DFT results

Hf2SnPbO8 (space group C2) by DFT (PBEsol) → static permittivity 45
YAgO2 (space group P6_3/mmc), under 12 GPa by DFT (PBEsol) → static permittivity 10
ordered Cs0.25Rb0.25K0.5O (space group C2) by r2SCAN meta-GGA → static permittivity 7
BeZnTe2 (space group I-42d) by DFT (PBEsol) → static permittivity 10
K2NiF4-type Ca2SiO4 (space group I4/mmm), +2% biaxial strain parallel to (100), zero out-of-plane strain by DFT (PBEsol) → static permittivity 19
KAgGa2S4 (space group I-42m) by r2SCAN meta-GGA → static permittivity 9
KNaLi2Se2 (space group P4mm) by DFT (PBEsol) → static permittivity 11
InAl2P2N (space group Imm2) by DFT (PBEsol) (remark: doubtful) → static permittivity 13
Li2PtH6 (space group Fm-3m) by DFT-LDA → static permittivity 11
ordered K0.5Rb0.5AlS2 (space group Pm) by SG4 → static permittivity 10
ordered Mg0.5Cd0.5Se0.5Te0.5 (space group Cc) by r2SCAN meta-GGA → static permittivity 9
ordered Cs0.5Rb0.5AlS2 (space group C2) by r2SCAN+D4 → static permittivity 7
NaInGeO4 (space group I-4) by r2SCAN meta-GGA → static permittivity 6
γ-Si3N4, +1.8% [001]/[110] shear strain by r2SCAN+D3(BJ) → static permittivity 12 [experiment: unstrained Si3N4 (phase not stated): static permittivity 7.5 (300 K)]
MgZnIn4O8 (space group R3m) by DFT (PBEsol) (remark: doubtful) → static permittivity 11
ordered Mg0.8Zn0.2O (space group Immm) by DFT (PBEsol) → static permittivity 12
VNIF3 (space group P-1) by r2SCAN+D3(BJ) → static permittivity 5
YNaSSe (space group Cmmm) by DFT (PBEsol) → static permittivity 28
β-Y2Si2O7 (space group C2/m), +1.5% biaxial strain parallel to (100), zero out-of-plane strain by r2SCAN meta-GGA → static permittivity 9
Lu2Y2GaN5 (space group R-3m), using the Lu2In2GaN5 cell parameters by r2SCAN meta-GGA → static permittivity 45
ordered Mg0.5Zn0.5S (space group Pna2_1), (001) in-plane biaxial strain of +0.5% by r2SCAN meta-GGA → static permittivity 7
ordered AgBTe0.5SSe0.5 (space group C2), (001) in-plane biaxial strain of +1.2% by DFT (PBEsol) → static permittivity 13
AgZnPO4 (space group I-4), (001) in-plane biaxial strain of +0.8% by r2SCAN meta-GGA → static permittivity 7
CaCdAsH (space group P6_3mc), using the CaCdPH cell parameters by r2SCAN meta-GGA → static permittivity 14
ordered Zn0.2Cd0.8S0.6Te0.4 (space group P1) by DFT (PBEsol) (remark: doubtful) → static permittivity 11
PbB2ZrS5O (space group P1) by DFT (PBEsol) → static permittivity 25
ZnTiO3 (space group Cmc2_1) by r2SCAN meta-GGA → static permittivity 119 [experiment: ZnTiO3 (R-3): static permittivity 20 (at 1 MHz)]
LiNbO3-type MgTiO3 by r2SCAN meta-GGA → static permittivity 22 [experiment: MgTiO3 (R-3): static permittivity 17 (ceramic, at 1 MHz)]
gahnite (ZnAl2O4) by r2SCAN+D3(BJ) → static permittivity 8 [experiment: static permittivity 8.5 (microwave dielectric measurement)]
Sr3LaY3O9 (space group R3), using the Ba3LaY3O9 cell parameters by DFT (PBEsol) → static permittivity 28
Ba3SrSSe3 (space group Pmmm) by r2SCAN meta-GGA → static permittivity 12
ordered Mg0.5Zn0.5Ga2O4 (space group R3m) by DFT (PBEsol) → static permittivity 11